Simulation summary

Q: What does HSE06@PBE give for AlGaO₃ in R32 ((0001) plane strained biaxially by +1.5%)?
A: The theoretical smallest direct gap is 5.551 eV.
Measurements on AlGaO3 (alloy, R-3c) find a band gap of 6.45 eV (film, XPS energy-loss onset).

Task: estimate the HSE06@PBE result for theta-aluminium oxide (under uniaxial strain of +2.4% in the [001] direction).
Answer: theoretical smallest direct gap 6.750 eV
Measurements on unstrained Al2O3 (α, R-3c) find a band gap of 8.7 eV (single crystal).